First-principles data

Hf₂SnGeO₈ (space group P2, #3) was studied in DFT-r2SCAN, where its electron band mass equals 0.48 m_e.
a monoclinic KO₃Cl(010) slab (d_slab = 5.6 Å) was studied in DFT-PBEsol, where its calculated minimum vertical band gap equals 5.641 eV. As measured, bulk KO3Cl (P21/m) has a band gap of 8.0 eV (reflection and photoemission yield spectra).
Be₄TeO₇ (space group F4̄3m, #216) was studied in DFT-PBE, where its a equals 7.659 angstrom. Experimentally, it has a = 7.577 Å (diffraction).
a L11 CuNi(101̄0) slab (space group R3̄m, #166) (d_slab = 5.7 Å) was studied in DFT-PBEsol, where its N(E) within ~0.2 eV of EF equals 1.093 states/eV per atom and its maximum local spin moment equals 0.593 Bohr magnetons.
Within HSE06@PBE, a tetragonal HfO₂(100) slab (d_slab = 7.1 Å) is found to have a calculated bandgap of 5.49 eV. In the lab, bulk HfO2 (phase not stated) shows a band gap of 5.8 eV (approximate value).
Within MACE-MPA-0 (machine-learned potential), α-Ga₂O₃ is found to have a formation energy of -1.99 eV atom⁻¹. Experiment gives Ga2O3 (C2/m) a formation enthalpy of -261 kcal/mol (298 K).
a CoRuV₂Ge₂(100) slab (space group Pmn2₁, #31) (d_slab = 9.4 Å) was studied in DFT-r2SCAN, where its N(E) within ~0.2 eV of EF equals 0.881 states/eV per atom.
a L12 PtFe₃(111) slab (d_slab = 8.5 Å) was studied in DFT-PBE, where its N(E) within ~0.2 eV of EF equals 1.132 states/eV per atom, its spin polarization near EF equals -74.77 % and its maximum local spin moment equals 2.893 Bohr magnetons.